Calculated properties

formula	space group	system	experimental value	method	result
Cd3HgS3Se	Pm	uniaxial [001] strain of +1.5%	-	Stillinger-Weber (force field)	strain energy 1.587 meV/atom; σ (uniaxial, tension positive) 1.359 GPa
3C-SiC	F-43m	biaxially strained by +2% in the (111) plane, cell otherwise fixed	unstrained SiC (3C, F-43m): electronic permittivity 6.52; unstrained SiC (6-layer polytype, P63mc): size of the birefringence 0.043 (at 589 nm, Thibault's sodium-light value); unstrained SiC (cubic, F-43m): refractive index 2.65 (at 589 nm)	DFT (LDA)	direction-averaged optical dielectric constant 7.095; static refractive index n(0) averaged over directions 2.664; birefringence (ne − no) -0.032
In2ScAlO6	P4/mmm	-	-	SevenNet-l3i5 (machine-learned potential)	formation energy -1.8 eV per atom
MoW3	Fm-3m	-	-	MACE-MPA-0 (machine-learned potential)	mean atomic volume 16 Å³ per atom